ordered Cd0.75Hg0.25Se0.75Te0.25 [#156] by GGA-PBEsol → isotropic shear modulus μ (Hill approximation) 13.89 GPa, VRH-averaged elastic modulus E 38.05 GPa, elastic stiffness c11 68.17 GPa, elastic stiffness c12 42.44 GPa, elastic stiffness c13 34.91 GPa, elastic stiffness c33 77.15 GPa
InAg7O4 (indium silver oxide) [#12] by MACE-MPA-0 (machine-learned potential) → isotropic shear modulus μ (Hill approximation) 1.58 GPa, VRH-averaged elastic modulus E 4.69 GPa, Poisson's ratio (Hill) 0.481, v_L (polycrystal) 2.530 km s⁻¹, isotropic aggregate V_S 0.483 km s⁻¹, Debye temperature from elastic constants 61.56 K
silicon by LDA → isotropic shear modulus μ (Hill approximation) 62.12 GPa, VRH-averaged elastic modulus E 153.5 GPa, elastic stiffness c11 159.8 GPa, elastic stiffness c12 65.00 GPa, elastic stiffness c44 74.45 GPa [experimental value: shear modulus = 63.7 GPa (300 K), Young's modulus = 162 GPa, C11 = 165.78 GPa (single crystal, 298 K), C12 = 64 GPa (cubic, single crystal, 298 K, adiabatic), C44 = 79.6 GPa (cubic, single crystal, 298 K)]
ordered Ga0.2In0.8N [#160] by PET-OMat-S (machine-learned potential) → isotropic shear modulus μ (Hill approximation) 60.37 GPa, VRH-averaged elastic modulus E 155.9 GPa, elastic stiffness c11 217.9 GPa, elastic stiffness c12 82.35 GPa, elastic stiffness c13 66.58 GPa, elastic stiffness c33 254.0 GPa
scandium nitride [#186], in the InN lattice by LDA → isotropic shear modulus μ (Hill approximation) 53.43 GPa, VRH-averaged elastic modulus E 137.5 GPa, elastic stiffness c11 192.9 GPa, elastic stiffness c12 84.41 GPa, elastic stiffness c13 73.73 GPa
calcium metavanadate [#225], in the CaTa2O6 lattice by SevenNet-0 (machine-learned potential) → isotropic shear modulus μ (Hill approximation) 59.50 GPa, VRH-averaged elastic modulus E 147.9 GPa, elastic stiffness c11 181.1 GPa, elastic stiffness c12 53.37 GPa, elastic stiffness c44 56.75 GPa, Poisson's ratio (Hill) 0.243
B2 HfCo by MACE-MPA-0 (machine-learned potential) (remark: not the ground state) → isotropic shear modulus μ (Hill approximation) 54.06 GPa, VRH-averaged elastic modulus E 144.3 GPa, elastic stiffness c11 214.9 GPa, elastic stiffness c12 110.5 GPa, elastic stiffness c44 55.32 GPa, Poisson's ratio (Hill) 0.335
ZrNbTi2O8 (zirconium niobium titanium oxide) [#21] by PET-OMat-S (machine-learned potential) → isotropic shear modulus μ (Hill approximation) 37.48 GPa, VRH-averaged elastic modulus E 104.9 GPa
SrSeS [#9] by r²SCAN → isotropic shear modulus μ (Hill approximation) 18.75 GPa, VRH-averaged elastic modulus E 48.71 GPa
NaCl-type potassium hydride by r²SCAN → isotropic shear modulus μ (Hill approximation) 11.24 GPa, VRH-averaged elastic modulus E 26.85 GPa, elastic stiffness c11 32.44 GPa, elastic stiffness c12 5.79 GPa, elastic stiffness c44 10.02 GPa
InGaAlP3 [Imm2] by GFN1-xTB (tight binding) → isotropic shear modulus μ (Hill approximation) 33.39 GPa, VRH-averaged elastic modulus E 86.73 GPa, Poisson's ratio (Hill) 0.299, empirically estimated Vickers hardness 5.042 GPa, v_L (polycrystal) 5.654 km s⁻¹, isotropic aggregate V_S 3.028 km s⁻¹
CuAu-I In0.5Al0.5As by PET-OMat-S (machine-learned potential) → isotropic shear modulus μ (Hill approximation) 31.28 GPa, VRH-averaged elastic modulus E 79.34 GPa, elastic stiffness c11 106.2 GPa, elastic stiffness c12 22.77 GPa, elastic stiffness c13 43.09 GPa, elastic stiffness c33 83.21 GPa
BaLi2Se2 (barium lithium selenide) [#139] by GGA-PBEsol → isotropic shear modulus μ (Hill approximation) 24.91 GPa, VRH-averaged elastic modulus E 62.17 GPa, elastic stiffness c11 89.31 GPa, elastic stiffness c12 11.10 GPa, elastic stiffness c13 24.46 GPa
Cu6AlSi [Pmm2] by SevenNet-l3i5 (machine-learned potential) → isotropic shear modulus μ (Hill approximation) 32.74 GPa, VRH-averaged elastic modulus E 91.17 GPa
m-zirconia by PET-OMat-S (machine-learned potential) → isotropic shear modulus μ (Hill approximation) 81.64 GPa, VRH-averaged elastic modulus E 214.4 GPa, Poisson's ratio (Hill) 0.313, v_L (polycrystal) 7.279 km s⁻¹, isotropic aggregate V_S 3.796 km s⁻¹, Debye temperature from elastic constants 551.7 K [experimental value: shear modulus = 97 GPa (monoclinic, polycrystal, extrapolated to zero porosity), Young's modulus = 245 GPa (monoclinic), Poisson's ratio = 0.3 (monoclinic, ceramic); ZrO2 (phase not stated): longitudinal speed of sound = 7020 m/s (ceramic, sample density 5.70 g/cm3), transverse speed of sound = 3660 m/s (ceramic, sample density 5.70 g/cm3)]
TaSi4C5 [#160] by PET-OMat-S (machine-learned potential) → isotropic shear modulus μ (Hill approximation) 112.2 GPa, VRH-averaged elastic modulus E 283.7 GPa, elastic stiffness c11 409.3 GPa, elastic stiffness c12 103.0 GPa, elastic stiffness c13 79.90 GPa, elastic stiffness c33 464.7 GPa
Ni6In2BiSb (nickel indium bismuth antimonide) [#25] by PET-OMat-S (machine-learned potential) → isotropic shear modulus μ (Hill approximation) 43.39 GPa, VRH-averaged elastic modulus E 115.9 GPa, Poisson's ratio (Hill) 0.335, v_L (polycrystal) 4.333 km s⁻¹, isotropic aggregate V_S 2.158 km s⁻¹, Debye temperature from elastic constants 284.5 K
ordered ZnS0.5Se0.5 [#156] by LDA → isotropic shear modulus μ (Hill approximation) 29.07 GPa, VRH-averaged elastic modulus E 77.42 GPa, elastic stiffness c11 117.4 GPa, elastic stiffness c12 60.47 GPa, elastic stiffness c13 48.22 GPa
Pt2LiZn intermetallic [#123] by PET-OMAD-S (machine-learned potential) → isotropic shear modulus μ (Hill approximation) 57.66 GPa, VRH-averaged elastic modulus E 153.3 GPa, elastic stiffness c11 182.5 GPa, elastic stiffness c12 127.3 GPa, elastic stiffness c13 129.2 GPa, elastic stiffness c33 212.1 GPa
AgPt7 [Fm-3m] by PET-OMat-S (machine-learned potential) → isotropic shear modulus μ (Hill approximation) 55.54 GPa, VRH-averaged elastic modulus E 153.9 GPa, elastic stiffness c11 268.6 GPa, elastic stiffness c12 201.5 GPa, elastic stiffness c44 77.79 GPa
Ti2GeO6 [#5] by MACE-MPA-0 (machine-learned potential) → isotropic shear modulus μ (Hill approximation) 17.04 GPa, VRH-averaged elastic modulus E 39.52 GPa, Poisson's ratio (Hill) 0.160, v_L (polycrystal) 3.960 km s⁻¹, isotropic aggregate V_S 2.520 km s⁻¹, Debye temperature from elastic constants 313.7 K
BN [P-6m2] by LDA → isotropic shear modulus μ (Hill approximation) 104.1 GPa, VRH-averaged elastic modulus E 255.0 GPa, elastic stiffness c11 959.4 GPa, elastic stiffness c12 237.7 GPa, elastic stiffness c13 -1.00 GPa [experimental value: BN (hexagonal, P63/mmc): Young's modulus = 84 GPa (ceramic, hot-pressed, parallel direction); BN (zincblende, F-43m): shear modulus = 410 GPa (ceramic, resonance ultrasound spectroscopy with micromechanics correction)]
YLuSi2O7 [C2] by MACE-MPA-0+D3(BJ) (machine-learned potential) → isotropic shear modulus μ (Hill approximation) 63.53 GPa, VRH-averaged elastic modulus E 166.2 GPa, Poisson's ratio (Hill) 0.308, v_L (polycrystal) 6.712 km s⁻¹, isotropic aggregate V_S 3.536 km s⁻¹, Debye temperature from elastic constants 502.7 K
BaZn2Si2 (barium zinc silicide) [#44] by PET-MAD-S 1.6 (machine-learned potential) → isotropic shear modulus μ (Hill approximation) 35.75 GPa, VRH-averaged elastic modulus E 89.25 GPa
ordered GaP0.6As0.4 [#160] by GFN1-xTB (tight binding) → isotropic shear modulus μ (Hill approximation) 35.49 GPa, VRH-averaged elastic modulus E 89.82 GPa, elastic stiffness c11 116.7 GPa, elastic stiffness c12 41.51 GPa, elastic stiffness c13 33.51 GPa, elastic stiffness c33 124.1 GPa
lithium thiogallate [#156] by SevenNet-l3i5 (machine-learned potential) → isotropic shear modulus μ (Hill approximation) 5.72 GPa, VRH-averaged elastic modulus E 15.68 GPa, elastic stiffness c11 41.30 GPa, elastic stiffness c12 31.22 GPa, elastic stiffness c13 9.32 GPa, elastic stiffness c33 21.26 GPa
LiAu7O4 (lithium gold oxide) [#12] by MACE-MPA-0 (machine-learned potential) → isotropic shear modulus μ (Hill approximation) 7.34 GPa, VRH-averaged elastic modulus E 21.27 GPa
TiMoGeSi3 [#38] by PET-OMat-S (machine-learned potential) → isotropic shear modulus μ (Hill approximation) 107.8 GPa, VRH-averaged elastic modulus E 263.0 GPa, Poisson's ratio (Hill) 0.220, v_L (polycrystal) 7.180 km s⁻¹, isotropic aggregate V_S 4.301 km s⁻¹, Debye temperature from elastic constants 583.9 K
Bi4PO4I [#12] by SevenNet-0 (machine-learned potential) → isotropic shear modulus μ (Hill approximation) 28.83 GPa, VRH-averaged elastic modulus E 72.88 GPa
PtPdNi2 intermetallic [#119] by PET-OMat-S (machine-learned potential) → isotropic shear modulus μ (Hill approximation) 65.82 GPa, VRH-averaged elastic modulus E 177.4 GPa, elastic stiffness c11 239.7 GPa, elastic stiffness c12 178.6 GPa, elastic stiffness c13 160.8 GPa, elastic stiffness c33 270.7 GPa
ZnHgAsBr [#160] by PET-OMAD-S (machine-learned potential) → isotropic shear modulus μ (Hill approximation) 13.14 GPa, VRH-averaged elastic modulus E 35.48 GPa, elastic stiffness c11 66.94 GPa, elastic stiffness c12 35.86 GPa, elastic stiffness c13 20.22 GPa, elastic stiffness c33 69.60 GPa
ordered ZrRuAs0.5P0.5 [#174] by MACE-MPA-0 (machine-learned potential) → isotropic shear modulus μ (Hill approximation) 89.56 GPa, VRH-averaged elastic modulus E 236.6 GPa, elastic stiffness c11 342.1 GPa, elastic stiffness c12 145.0 GPa, elastic stiffness c13 174.9 GPa, elastic stiffness c33 306.5 GPa